Calculated properties

At the DFT (PBE) level, the (0001) facet of hexagonal Mn₃Sn (#194) (8.5 Å thick) shows a WF of 4.39 eV.
At the HSEsol level, a thin film exposing the (0001) face of ScCd₃ (thickness of about 10 Å, with substitution of the outermost Cd by Zn) (remark: doubtful: this k-mesh is coarse for a metal) shows a WF of 4.04 eV.
According to DFT (PBE), the (001) facet of orthorhombic Ta₃Ge₂Si₄ (#21) (6.7 Å thick) has a WF of 4.24 eV.
According to DFT (PBEsol), the (112̄0) facet of trigonal HfSiC₂ (#156) (5.0 Å thick) has a WF of 3.76 eV.
At the DFT (PBEsol) level, the (0001) facet of trigonal Pt₂Ga₃ (#164) (15.7 Å thick) shows a WF of 4.46 eV.
At the DFT (PBEsol) level, the (001) surface of tetragonal WSi2 (I4/mmm) (11.7 Å film) shows a WF of 4.52 eV. Experimentally, WSi2 (I4/mmm) has a work function of 4.62 eV.
At the DFT (r2SCAN) level, the (0001) facet of α-Ti (16.2 Å thick) shows a WF of 4.55 eV. When the (0001) surface of Ti (P63/mmc) is measured, the work function is 4.45 eV (hcp, (0001) face).
According to DFT (PBE), the (100) facet of orthorhombic Nb₂CTe (#44) (6.4 Å thick) has a WF of 3.85 eV.
According to DFT (PBE), the (112̄0) facet of rhombohedral Bi (11.4 Å thick) has a WF of 4.24 eV. When Bi (R-3m) is measured, the work function is 4.22 eV (photoelectric).
At the DFT-LDA level, a 2D sheet of monoclinic Hf₂ZrSe₅Te (#8) (N = 2 layers) (remark: doubtful) shows a WF of 5.33 eV.
At the DFT (PBEsol) level, the (101̄0) facet of delafossite CuInO₂ (#166) (3.8 Å thick) shows a WF of 4.96 eV.
At the DFT (PBE) level, the (100) facet of orthorhombic RuNiSnSi (#31) (3.7 Å thick) shows a WF of 4.59 eV.
According to DFT (r2SCAN), the (001) facet of tetragonal AgCuSn (#139) (13.3 Å thick) has a WF of 4.56 eV.
At the DFT (PBE) level, a Li atom occupying a Fe lattice site in a sheet of FeS (12.5% Li doping) shows a WF of 4.68 eV.
According to DFT (PBEsol), the (11-20) surface of TiTaCN (R3m) (4.6 Å film) has a WF of 3.96 eV.
According to DFT-LDA, the (001) facet of lacunar spinel GaNb₄Se₈ (15.5 Å thick) has a WF of 4.97 eV.
At the DFT (r2SCAN) level, the (110) surface of Li2RhGa (F-43m) (6.3 Å film) shows a WF of 3.70 eV.
According to DFT (PBEsol), the (112̄0) facet of rhombohedral HfZrTi₂N₄ (#166) (7.8 Å thick) has a WF of 3.07 eV.
According to DFT (PBE), the (101) facet of khatyrkite (Al₂Cu) (5.6 Å thick) has a WF of 4.41 eV.
According to DFT (PBEsol), the (001) surface of rock-salt YBi (Fm-3m) (12.7 Å film) has a WF of 4.08 eV.
According to DFT (PBE), the (100) facet of tetragonal RhO₂ (#136) (4.5 Å thick) has a WF of 6.24 eV.
At the DFT (PBE) level, the (010) facet of orthorhombic ZrPtSi (#62) (3.9 Å thick) shows a WF of 4.30 eV.
At the DFT (PBEsol) level, the (001) surface of MnP-type WP (Pnma) (6.2 Å film) shows a WF of 4.92 eV.
At the DFT (PBE) level, the (111) facet of fcc Cu (16.8 Å thick) shows a WF of 4.75 eV. In experiments on the (111) surface of Cu (Fm-3m), the work function is 4.9 eV (fcc, (111) face, STM local work function spectroscopy).